Calculated properties

Experimentally, NbC (Fm-3m) has a Poisson's ratio of 0.22 (experiment of Brown et al. 1966) and a Debye temperature of 761 K (calorimetric, per gram-atom basis, average or preferred value, low-temperature heat capacity). Within DFT (PBEsol), cubic niobium carbide is found to have a ν (Hill average) of 0.236, a polycrystalline longitudinal elastic wave velocity v$_l$ of 8.681 km s⁻¹, a polycrystalline shear wave velocity of 5.104 km s⁻¹ and a θ$_D$^el of 757.2 K. In experiments on KF (Fm-3m), the Poisson's ratio is 0.283 (rock salt, 300 K, Hill average of single-crystal constants, ultrasonic pulse), the longitudinal speed of sound is 4.651 km/s (rock salt, 298 K, Hill average of single-crystal constants, ultrasonic pulse), the transverse speed of sound is 2.609 km/s (rock salt, 298 K, Hill average of single-crystal constants, ultrasonic pulse) and the Debye temperature is 333 K (rocksalt, calorimetric, low-temperature limit). Within DFT (PBE), cubic potassium fluoride (KF) [Fm-3m] is found to have a ν (Hill average) of 0.260, a polycrystalline longitudinal elastic wave velocity v$_l$ of 4.607 km s⁻¹, a polycrystalline shear wave velocity of 2.625 km s⁻¹ and a θ$_D$^el of 320.7 K. Measurements on BP (F-43m) at ambient pressure find a Poisson's ratio of 0.19 and a Debye temperature of 950 K (calorimetric, T→0 limit from published cryogenic heat capacities). Within DFT (PBEsol), zinc-blende BP [F-43m] (at 20 GPa) is found to have a ν (Hill average) of 0.194, a polycrystalline longitudinal elastic wave velocity v$_l$ of 12.11 km s⁻¹, a polycrystalline shear wave velocity of 7.464 km s⁻¹ and a θ$_D$^el of 1121 K. Experimentally, Li (bcc, Im-3m) has a Poisson's ratio of 0.36 (298 K). Li [Fm-3m] was studied in DFT (PBEsol), where its ν (Hill average) equals 0.320. When Ru (P63/mmc) is measured, the longitudinal speed of sound is 6728 m/s (polycrystal, 293 K) and the transverse speed of sound is 3.93 km/s (single crystal, 295 K). When Ru (hcp, P63/mmc) is measured, the Poisson's ratio is 0.251. When Ru (hexagonal, P63/mmc) is measured, the Debye temperature is 600 K. Within PET-OMAD-S (machine-learned potential), face-centered cubic ruthenium is found to have a ν (Hill average) of 0.241, a polycrystalline longitudinal elastic wave velocity v$_l$ of 6.913 km s⁻¹, a polycrystalline shear wave velocity of 4.038 km s⁻¹ and a θ$_D$^el of 561.8 K. C15 LaNi$_2$ [Fd-3m] was studied in DFT (PBEsol), where its ν (Hill average) equals 0.363, its polycrystalline longitudinal elastic wave velocity v$_l$ equals 4.260 km s⁻¹, its polycrystalline shear wave velocity equals 1.974 km s⁻¹ and its θ$_D$^el equals 264.0 K. Within r2SCAN meta-GGA, cubic gold(I) sulfide (Au$_2$S) [Pn-3m] is found to have a ν (Hill average) of 0.476, a polycrystalline longitudinal elastic wave velocity v$_l$ of 2.955 km s⁻¹, a polycrystalline shear wave velocity of 0.632 km s⁻¹ and a θ$_D$^el of 74.05 K. Within DFT (PBEsol), cubic RhZn [Pm-3m] is found to have a ν (Hill average) of 0.317, a polycrystalline longitudinal elastic wave velocity v$_l$ of 5.417 km s⁻¹, a polycrystalline shear wave velocity of 2.802 km s⁻¹ and a θ$_D$^el of 395.4 K. rock-salt calcium sulfide (+1.5% equibiaxial strain in (001)) was studied in DFT (PBEsol), where its ν (Hill average) equals 0.211, its polycrystalline longitudinal elastic wave velocity v$_l$ equals 6.440 km s⁻¹, its polycrystalline shear wave velocity equals 3.898 km s⁻¹ and its θ$_D$^el equals 451.8 K. Experimentally, HgS (cinnabar, P3121) has a longitudinal speed of sound of 2.4 km/s and a transverse speed of sound of 1.27 km/s. Experimentally, HgS (phase not stated) has a Debye temperature of 152 K (calorimetric, extrapolated to 0 K). Within PET-OMAD-S (machine-learned potential), beta-mercury sulfide is found to have a ν (Hill average) of 0.390, a polycrystalline longitudinal elastic wave velocity v$_l$ of 3.175 km s⁻¹, a polycrystalline shear wave velocity of 1.347 km s⁻¹ and a θ$_D$^el of 154.4 K. Within DFT (PBEsol), B1 magnesium selenide is found to have a ν (Hill average) of 0.222, a polycrystalline longitudinal elastic wave velocity v$_l$ of 5.413 km s⁻¹, a polycrystalline shear wave velocity of 3.236 km s⁻¹ and a θ$_D$^el of 391.2 K. In the lab, LiBr (NaCl type, Fm-3m) at ambient pressure shows a Debye temperature of 267 K (298 K, diffraction, X-ray Debye-Waller factors). In the lab, LiBr (rock salt, Fm-3m) at ambient pressure shows a Poisson's ratio of 0.253 (295 K, Hill average of single-crystal elastic constants, ultrasonic pulse), a longitudinal speed of sound of 3.624 km/s (295 K, Hill average of single-crystal elastic constants, ultrasonic pulse) and a transverse speed of sound of 2.083 km/s (295 K, Hill average of single-crystal elastic constants, ultrasonic pulse). rock-salt lithium bromide (at a pressure of 15 GPa) was studied in DFT (PBE), where its ν (Hill average) equals 0.278, its polycrystalline longitudinal elastic wave velocity v$_l$ equals 5.476 km s⁻¹, its polycrystalline shear wave velocity equals 3.038 km s⁻¹ and its θ$_D$^el equals 404.3 K. Within DFT (PBEsol), antifluorite lithium sulfide is found to have a ν (Hill average) of 0.188, a polycrystalline longitudinal elastic wave velocity v$_l$ of 7.205 km s⁻¹, a polycrystalline shear wave velocity of 4.468 km s⁻¹ and a θ$_D$^el of 593.9 K. In the lab, AlP (F-43m) shows a Debye temperature of 687 K (300 K). cubic aluminum phosphide was studied in DFT (PBEsol), where its ν (Hill average) equals 0.276, its polycrystalline longitudinal elastic wave velocity v$_l$ equals 7.930 km s⁻¹, its polycrystalline shear wave velocity equals 4.410 km s⁻¹ and its θ$_D$^el equals 534.5 K. When AgCl (Fm-3m) is measured, the Poisson's ratio is 0.41 (cerargyrite), the longitudinal speed of sound is 3.132 km/s (rock salt, 293 K, Hill average of single-crystal constants, ultrasonic pulse), the transverse speed of sound is 1.194 km/s (rock salt, 293 K, Hill average of single-crystal constants, ultrasonic pulse) and the Debye temperature is 180 K. rock-salt silver chloride (initial symmetry P21/m) was studied in DFT (PBEsol), where its ν (Hill average) equals 0.435, its polycrystalline longitudinal elastic wave velocity v$_l$ equals 3.387 km s⁻¹, its polycrystalline shear wave velocity equals 1.151 km s⁻¹ and its θ$_D$^el equals 143.1 K. orthorhombic TaTiMo$_2$ [Cmm2] was studied in DFT (PBEsol), where its ν (Hill average) equals 0.343, its polycrystalline longitudinal elastic wave velocity v$_l$ equals 5.291 km s⁻¹, its polycrystalline shear wave velocity equals 2.588 km s⁻¹ and its θ$_D$^el equals 343.3 K.